crystal; symmetry; case; method; remark; V/N [A^3/atom]; measured
Co₃Pd₄Ni; Pmm2; -0.5% uniaxial deformation along [010]; GGA-PBEsol; -; 13; -
NaMoIn₂F₆; Fm3̄m; -; GGA-PBEsol; -; 16; -
Ge2Si3; Imma; +1% biaxial strain in the (010) plane; r²SCAN; -; 21; -
Ag₂HgSiSe₂Te₂; Pm; -2.4% uniaxial deformation along [001]; GGA-PBEsol; -; 27; -
SrMg₂AgSi; I4mm; -; DFT-LDA; -; 22; -
Al5B2N5P2; R3m; -; rev-vdW-DF2; -; 10; -
HfPdNiAl; F4̄3m; -; r²SCAN; -; 15; -
InMnVF6; P312; -1.2% uniaxial strain along [11-20]; GGA-PBEsol; -; 16; -
Ta₅C₃Sb₂; R3̄m; -; HSE12s; -; 15; -
CN; F-43m; -; r²SCAN; -; 6; -
C₄H₉PO₄Se; Pc; -; MACE-MPA-0+D3(BJ) (machine-learned potential); -; 12; -
CaCu5-type YCo₅; -; +1% uniaxial deformation along [112̄0]; SevenNet-0 (machine-learned potential); -; 14; unstrained YCo5 (P6/mmm): volume = 14.02 Å³/atom (diffraction)
Ga4NP3; P3m1; -; GFN1-xTB (tight binding); -; 20; -
AgHg₂ScSe₂S₂; P1; -; PET-OMAD-S (machine-learned potential); -; 26; -
CrMo₂SiN₂; P4mm; -; PET-OMat-S (machine-learned potential); -; 11; -
CoIrAgCu; Pmm2; -; HSE12s; doubtful: it relaxed to a cell whose proportions differ from the given one's by over 8%; 15; -